formula, symmetry, experimental value, functional, volume [Å³ per atom]
LuRhPb, P-62m, -, r²SCAN, 20.9
Co5Ru13H2, P3m1, -, PBEsol, 11.5
hexagonal CeGa2Pd3, "P6/mmm, No. 191", -, PBE, 18.4
tetragonal Mn2O5S, "I4_1/amd, No. 141", -, r²SCAN, 12.2
triclinic Br2Cl5Mn3, "P-1, No. 2", -, r2SCAN+rVV10, 23.9
monoclinic Cr5Te8, "C2/m, No. 12", -, PBE, 25.4
RuBe2Si, Fm-3m, -, r²SCAN, 10.3
monoclinic Lu2O5Tc, "C2/m, No. 12", -, r²SCAN, 12.6
orthorhombic Ag4AuSbTe4, "Cmc2_1, No. 36", -, r2SCAN+rVV10, 26.8
orthorhombic As2FeTi2V, "Immm, No. 71", -, r²SCAN, 14.6
cubic AgBiTe2, "Fd-3m, No. 227", AgBiTe2 (P-3m1): volume 29.89 Å³/atom (diffraction), r²SCAN, 29.7
rhombohedral CaH6O13S3, "R3c, No. 161", -, r2SCAN+rVV10, 11.3